Simulation summary

We ran r²SCAN on Be2W(0001) surface (P63/mmc) and found that its γ_surf is 3.2 J/m^2. When Mo2NbKSi6N12 (R32) is calculated with r²SCAN, the elastic shear modulus is 60 GPa and the modulus of elasticity is 154 GPa. When gamma-bismuth triborate is calculated with r²SCAN, the B_0 is 73 GPa. Experiment gives BiB3O6 (C2) a bulk modulus of 38 GPa (high-pressure powder XRD). When PdLi2Si (P63/mmc) is calculated with r²SCAN, the elastic shear modulus is 13 GPa and the modulus of elasticity is 37 GPa.